Simulation summary

Calculations on GaInNAs (Pm) with SevenNet-l3i5 (machine-learned potential) yield a formation energy of 0.0 eV/atom.

With HSE06, we obtain for Sn2NiMn5N2 (I4/mmm) (remark: doubtful: it includes the strain energy of another functional's geometry) a formation energy of -0.1 eV/atom.

With HSE06, we obtain for Sc2CuO (R3m) (ε_biax = +1.5% in the (0001) plane) a lowest ω_opt(Γ) (< 0 if imaginary) of 143.6 cm^-1.

With TASK, we obtain for Mg2CdHgTe4 (P3m1) a hole effective mass (harmonic mean over directions) of 0.287 m0.

With HSE03, we obtain for AuSn (P6/mmm) (remark: doubtful: it relaxed to a cell whose proportions differ from the given one's by over 8%; without LO-TO splitting) a highest phonon wavenumber at q = 0 (without LO–TO splitting) of 125 cm^-1.

With r²SCAN, we obtain for La2S3 (R-3c) a V/N of 30 Å^3/atom. Experimentally, La2S3 (Pnma) has a volume of 25.78 Å³/atom (diffraction).

With r²SCAN, we obtain for AgPdLu2 (P4/mmm) (under uniaxial strain of +0.5% in the [110] direction) a lattice parameter a of 3.470 Å, a cell parameter along the c axis of 6.995 Å, a crystal density of 11.12 g/cc, an average nearest-neighbor distance of 2.986 Å, a min. Pd–1NN distance of 2.966 Å and a maximum first-shell bond length around palladium of 2.979 Å.

With PBEsol+DMFT, we obtain for NbTaSi2C4 (P3m1) a maximum dynamically screened moment of a d shell in the paramagnetic state of 0.058 μB, a maximum equal-time d-shell moment of 1.632 μB and an effective mass enhancement of 1.036.

With r²SCAN, we obtain for BaSrGa4O8 (P-31m) a maximum phonon frequency at Γ (simulation cell) of 854.5 cm^-1.

Calculations on Sc2SrBaSe6 (Cm) with r²SCAN (remark: without LO-TO splitting) yield a highest phonon wavenumber at q = 0 (without LO–TO splitting) of 270 cm^-1.

With MACE-MPA-0 (machine-learned potential), we obtain for SnIn4O8 (C2/m) (remark: without LO-TO splitting) a highest phonon wavenumber at q = 0 (without LO–TO splitting) of 643 cm^-1.

Calculations on MoCoN2 (P6_3/mmc) with PBEsol yield a formation energy of -0.1 eV/atom.

Calculations on MgZn4S3Se2 (R3m) (+3.6% uniaxial strain along [1-100]) with HSE06 yield a calculated electronic band gap of 2.5 eV.

With PBEsol, we obtain for ScAuAg (I4mm) a compression modulus of 121 GPa.

Calculations on Hf2Sc2O7 (C2/m) with PBEsol (remark: doubtful) yield a conduction-band effective mass of 0.61 m0.

With r²SCAN, we obtain for PdCo2Mn (P4mm) (remark: doubtful: it relaxed to a cell whose proportions differ from the given one's by over 8%) a compression modulus of 155 GPa.